formula; symmetry; case; method; remark; result; experimental value
Heusler MnRu2Si; Fm-3m; +3% biaxial strain in the (001) plane, other dimensions held; DFT (PBEsol); -; "nearest-neighbor distance averaged over all atoms 2.583 Å; distance from silicon to the closest atom in its first coordination shell 2.583 Å; maximum distance from Si to its first-shell neighbors 2.583 Å"; -
InSc3O6; Cm, no. 8; -; DFT-LDA; -; calculated bandgap 3.25 eV; -
B82 Ni2In; -; at 2.5 GPa; optB88-vdW; -; volume per atom 14.0 Å³/atom; Ni2In (P63/mmc) at ambient pressure: volume = 13.56 Å³/atom (diffraction)
Ca3PI3; Pm-3m; -; PBEsol+D3(BJ); -; me* 0.37 m_e; -
In2PAs; R3m; -; PET-OMat-S+D3(BJ) (machine-learned potential); -; "G_Hill 27.89 GPa; E_VRH 72.21 GPa; elastic tensor component C11 102.6 GPa; elastic tensor component C12 40.33 GPa; elastic tensor component C13 32.85 GPa; elastic tensor component C33 110.0 GPa"; -
ordered HfS0.5Se1.5; P-3m1, no. 164; P-3m1 order with 12% unlike pairs; r2SCAN meta-GGA; doubtful: it includes the strain energy of another functional's geometry; E − E(P3m1 ordering) 2.457 meV per atom; -
ordered Sn0.4Si0.1Ge0.5; Imm2, no. 44; +1.5% biaxial strain in the (001) plane; GFN1-xTB (tight binding); -; volume per atom 27.5 Å³/atom; -
B2 NbRu; Pm-3m; -; rVV10; -; calculated bandgap 0.00 eV; -
GeSSe; C2, no. 5; C2 order; DFT (PBEsol); -; me* 0.61 m_e; -
K2NiF4-type Sr2TiO4; -; -1% biaxial strain in the (110) plane; rigid-ion Morse (force field); -; "energy difference ΔE with respect to the unstrained lattice 2.319 meV per atom; average in-plane stress (σxx + σyy)/2 (tensile > 0) -2.736 GPa"; -
Ti4ZnGeC2; P-6m2, no. 187; +2% biaxial strain in the (10-10) plane, other dimensions held; DFT (PBEsol); -; calculated bandgap 0.00 eV; -
cubic perovskite RbMnF3; -; on the lattice of KMnF3; WC; -; max. atomic spin moment ms 4.264 μ_B; -
Ga8P7Sb; Cm; +4.5% uniaxial strain along [010]; DFT (PBE); -; volume per atom 22.4 Å³/atom; -
Hf2TaNi2Si3; Cm, no. 8; -; DFT (PBEsol); -; formation energy per atom -0.88 eV atom⁻¹; -
CoCu3; Pmm2, no. 25; -; rSCAN; -; net spin moment 0.46 μB/atom; -
ordered Zr0.25Ti0.75Si; P2_1/m, no. 11; -; DFT (PBEsol); doubtful: the average over energy may be far from the value at the Fermi level itself, and can even change the other way; mean density of states in a window of roughly ±0.4 eV centred on EF 0.386 states/eV per atom; -